We ran r²SCAN on CrWMn<sub>2</sub>O<sub>8</sub> [C2/m] ((2+2) SL) and found that its largest local spin magnetic moment μ<sub>spin</sub> is 4.291 Bohr magnetons. When Dy2VAsO8 [I-4m2] (1 + 1 superlattice) is calculated with PBEsol, the largest local spin magnetic moment μ<sub>spin</sub> is 4.870 Bohr magnetons. When Sc<sub>6</sub>Ru<sub>4</sub>FeCo [P4/mmm] ((1+1) SL) is calculated with PBEsol+SOC, the largest local spin magnetic moment μ<sub>spin</sub> is 1.695 Bohr magnetons and the largest magnitude of the atomic orbital moment μ<sub>L</sub> is 0.078 Bohr magnetons. We ran BEEF-vdW on NaCuMnTeSe [P3m1] ((2+2) SL) and found that its largest local spin magnetic moment μ<sub>spin</sub> is 4.245 Bohr magnetons. When Zr<sub>2</sub>Mn<sub>2</sub>Co<sub>2</sub>SnPb [Pmn2<sub>1</sub>] ((2+2) SL) is calculated with HSE06, the largest local spin magnetic moment μ<sub>spin</sub> is 3.897 Bohr magnetons. We ran HSE06 on Cr2TiTe4 [C2/m] and found that its largest local spin magnetic moment μ<sub>spin</sub> is 3.556 Bohr magnetons. We ran r²SCAN on TiWCoCu [Pm] (remark: doubtful) and found that its largest local spin magnetic moment μ<sub>spin</sub> is 1.207 Bohr magnetons. When MnPtSe<sub>4</sub> [C2/m] is calculated with HSE06, the largest local spin magnetic moment μ<sub>spin</sub> is 3.817 Bohr magnetons. When CeAgGe [P6<sub>3</sub>mc] is calculated with PBEsol, the largest local spin magnetic moment μ<sub>spin</sub> is 0.799 Bohr magnetons. In the lab, CeAgGe (P63mc) shows an ordered moment of 1.6 μB (for Ce, neutron powder diffraction). We ran r2SCAN0 on ErPS4 [I41/amd] and found that its largest local spin magnetic moment μ<sub>spin</sub> is 2.939 Bohr magnetons. When TiWSi<sub>2</sub>O<sub>8</sub> [Imm2] ((1+1) SL) is calculated with HSE06, the largest local spin magnetic moment μ<sub>spin</sub> is 0.009 Bohr magnetons. We ran PBEsol on Ce<sub>2</sub>CuAgO<sub>2</sub>S<sub>2</sub> [P2<sub>1</sub>/m] ((2+2) SL) and found that its largest local spin magnetic moment μ<sub>spin</sub> is 0.722 Bohr magnetons.